Simulation summary

## Cu$_{4}$Mo$_{5}$O$_{17}$ [#2]
r2SCAN+U results
V/N: 12.2 Å³/atom
experiment: volume = 12.15 Å³/atom (diffraction)

## LaCu5In [Pnnm]
r2SCAN results
V/N: 16.1 Å³/atom

## Sc$_{4}$CuS$_{2}$ [#63]
r2SCAN results
V/N: 19.1 Å³/atom

## Ba$_{3}$AuIn [#62]
r2SCAN results
V/N: 40.8 Å³/atom

## Y$_{2}$Ag$_{3}$ [#139]
r2SCAN results
V/N: 22.3 Å³/atom

## CdNi$_{2}$TeO$_{6}$ [#146]
r2SCAN+U results
V/N: 11.3 Å³/atom

## CaBi$_{4}$O$_{9}$ [#36]
r2SCAN results
V/N: 14.5 Å³/atom

## A15 W$_{3}$Si
r2SCAN results
V/N: 14.8 Å³/atom

## Cu$_{5}$Al$_{5}$Pb$_{2}$ [#65]
r2SCAN results
V/N: 16.9 Å³/atom

## pseudocubic Si$_{3}$P$_{4}$ [#215]
r2SCAN results
V/N: 18.8 Å³/atom

## Bi$_{3}$SeCl$_{7}$ [#156]
vdW-DF-cx results
V/N: 31.3 Å³/atom

## Tl$_{2}$TeS$_{3}$ [#62]
r2SCAN results
V/N: 28.8 Å³/atom
experiment: volume = 27.41 Å³/atom (293 K, diffraction)